K2LiInAs2 (Cmce): calculated and measured properties

Volume: calculated: r²SCAN+rVV10 26.29 Å³/atom; PET-MAD-S 1.6 (machine-learned potential) 26.66 Å³/atom; DFT (r2SCAN) 26.8 Å³/atom; hybrid DFT (HSE06) 26.9 Å³/atom; DFT (PBEsol) 26.18 Å³/atom | measured: 26.55 Å³/atom (diffraction)